LDA run on ZrSn2S4Se2 [P3m1, #156] finished: V/N = 22.4 Å^3/atom
r²SCAN run on Ta3Ru [P4/mmm] finished: electronic DOS in a window of about ±0.2 eV centered on the Fermi energy = 0.375 states/eV per atom, Fermi velocity averaged over the Fermi surface = 6.191 10⁵ m/s, Hill shear modulus = 97.90 GPa, polycrystalline Young's modulus (Hill) = 258.5 GPa, elastic tensor component C11 = 358.6 GPa, elastic tensor component C12 = 207.4 GPa
r²SCAN run on HfSc2N3 [P-3m1, #164] (remark: without LO-TO splitting) finished: highest-frequency Γ mode without LO–TO splitting = 562 cm⁻¹
r²SCAN run on Al2InScN4 [R3m, #160] finished: CBM effective mass = 0.62 m_0
HSE run on lead hafnate [R3m, #160], ε_biax = -1.5% in the (0001) plane finished: calculated bandgap = 4.15 eV; vs lab value: unstrained PbHfO3 (perovskite, Pbam): band gap = 3.4 eV (optical measurement)
PBE0 run on chalcopyrite zinc germanium nitride, ε_biax = -0.5% in the (001) plane finished: calculated Eg (direct) = 3.719 eV; vs lab value: unstrained ZnGeN2 (Pna21): band gap = 3.2 eV (powder, diffuse reflectance at room temperature)
HSE run on ScZrCu2 [P4mm] (remark: without LO-TO splitting) finished: highest-frequency Γ mode without LO–TO splitting = 232 cm⁻¹
SevenNet-0 (machine-learned potential) run on In2AgAsS2 [I-4m2, #119] finished: V/N = 26.9 Å^3/atom
N12 run on CuYOSe [P4/nmm, #129], at 10 GPa (remark: without LO-TO splitting) finished: highest-frequency Γ mode without LO–TO splitting = 563 cm⁻¹
GGA-PBEsol run on Ta2RhRu [P4/mmm] finished: crystallographic density Dx = 15.14 g/cm^3, mean nearest-neighbour distance = 2.733 Å, lattice constant a = 2.930 Å, lattice constant c = 7.231 Å, mean Ru-site bond distance (CN = 12) = 2.787 Å
GGA-PBEsol run on Bi3InTl3Ba4As [Cm, #8] finished: E_form = -0.63 eV atom⁻¹
LDA run on Li2KP [R3m, #160] finished: calculated Eg (direct) = 0.348 eV
GGA-PBEsol run on MgCd3Te2SSe [Pm] (remark: doubtful) finished: average electronic part of the relative permittivity = 7.081, n∞ (orientational average) = 2.661
HISS run on ZnGa2SiAs2P2 [Fmm2] finished: V/N = 20.6 Å^3/atom
LDA+U run on Hg3ZnTe4 [Amm2], at 2 GPa finished: calculated bandgap = 0.00 eV
r2SCAN+SOC run on RhBaAs2 [R-3m, #166] finished: E_form = -0.85 eV atom⁻¹
GGA-PBEsol run on CdHgZn2S4 [Cm], -0.75% uniaxial strain along [010] (remark: doubtful) finished: average electronic part of the relative permittivity = 7.033, n∞ (orientational average) = 2.652
AM05 run on Ga5PAs3Sb [R3m, #160], +2.25% [11-20] uniaxial strain, lateral dimensions fixed finished: calculated bandgap = 0.00 eV
r²SCAN run on CdSr2O3 [Imm2, #44] finished: Hill shear modulus = 56.63 GPa, polycrystalline Young's modulus (Hill) = 142.9 GPa, Poisson's ratio (Hill) = 0.262, speed of sound (longitudinal, polycrystalline) = 5.467 km s⁻¹, polycrystalline transverse sound velocity = 3.104 km s⁻¹
LDA run on Zn3MgSe4 [P-43m, #215] finished: CBM effective mass = 0.11 m_0
r²SCAN run on Hg4SSe3 [Pm, #6] finished: average distance between Hg and its 4 nearest neighbours = 2.652 Å
GGA-PBEsol run on ZnPd3Ag2 [P4/mmm, #123] finished: elastic tensor component C33 = 178.0 GPa, elastic tensor component C44 = 89.02 GPa, Poisson's ratio (Hill) = 0.363, speed of sound (longitudinal, polycrystalline) = 4.459 km s⁻¹, polycrystalline transverse sound velocity = 2.066 km s⁻¹, Debye temperature from elastic constants = 281.3 K
LDA run on AlGaPbTe4 [P4/nbm, #125] (remark: doubtful: it includes the strain energy of another functional's geometry) finished: E_form = -0.33 eV atom⁻¹
optB88-vdW run on rock-salt HfN [Fm-3m], -0.8% uniaxial strain along [111] finished: V/N = 11.5 Å^3/atom; vs lab value: unstrained HfN (Fm-3m): volume = 11.53 Å³/atom (diffraction)